DFT results

## K2TiF6 (space group Fm-3m)
PBE0 results
volume: 17 Å³ per atom
lab value: K2TiF6 (P-3m1): volume 14.63 Å³/atom (diffraction)

## Na2FeO4 (space group Fd-3m), double counting: following, kelvin: 600
PBEsol+DMFT at 600 K, paramagnetic results
paramagnetic DFT+DMFT gap: 0.8 eV
largest dynamically screened local magnetic moment along a single axis in the paramagnetic phase (DMFT): 1.6 μB
highest DMFT-calculated instantaneous local moment along the quantization axis: 2.20 μB

## CsCuH2 (space group I4/mcm)
r2SCAN results
total magnetic moment per atom: 0.0 μ_B/atom

## NaCu4S4 (space group P-3m1)
r2SCAN results
D_calc: 4.39 g/cm^3
energy above the lowest-energy combination of other phases: 49 meV per atom
cohesive energy of the solid: 3.59 eV/atom
total density of states (TDOS) at EF: 0.24 per eV per atom

## MgMn4S8 (space group R-3m)
r2SCAN results
formation energy from the elements: -0.9 eV/atom

## KN3 (space group P4/mmm)
PBEsol, on the structure from r2SCAN+rVV10 results
clamped-ion dielectric permittivity within GGA-PBEsol: 2.5
lab value: KN3 (I4/mcm): electronic permittivity 2.3

## Li7N2Cl (space group Cm)
r2SCANh results
formation energy from the elements: -0.7 eV/atom

## K2GeO3 (space group Cmc21)
r2SCAN+U results
D_calc: 3.05 g/cm^3
lab value: K2GeO3 (phase not stated): density 3.4 g/cm³ (294.65 K)

## Nb4NiSi (space group P4/mcc)
r2SCAN results
D_calc: 7.96 g/cm^3
energy above the lowest-energy combination of other phases: 41 meV per atom
cohesive energy of the solid: 6.24 eV/atom
total density of states (TDOS) at EF: 0.85 per eV per atom

## HB3O5 (space group Pca2_1)
r2SCAN results
D_calc: 2.90 g/cm^3
energy above the lowest-energy combination of other phases: 29 meV per atom
cohesive energy of the solid: 6.18 eV/atom

## AlBO3 (space group C2/c)
G0W0 with the Bethe-Salpeter equation (from r2SCAN) results
lowest G₀W₀-BSE excitation energy at Q = 0: 9.74 eV
calculated electron–hole binding energy counted in the optical gap E_opt: 0.65 eV

## NaFeP (space group P4/nmm), non-spin-polarized
r2SCAN results
compression modulus: 60 GPa

## cryolite-type Na3ScF6
PBE results
volume: 14 Å³ per atom
lab value: volume 13.20 Å³/atom (diffraction)

## Rb2Au7As4 (space group C2)
r2SCAN results
volume: 28 Å³ per atom

## BaHSeI (space group C2/m)
r2SCAN results
calculated smallest valence-to-conduction band separation at the same k-point: 3.91 eV

## Sr2Eu2Sb2O (space group I4/mmm)
r2SCAN results
remark: the magnetic order is undecided
largest site-resolved magnetic moment: 6.66 μB
Js: 0.79 T
spin polarization ratio at the Fermi energy (absolute value): 97 %
FM stabilisation energy against the most favourable competing order: 0.0 meV per magnetic atom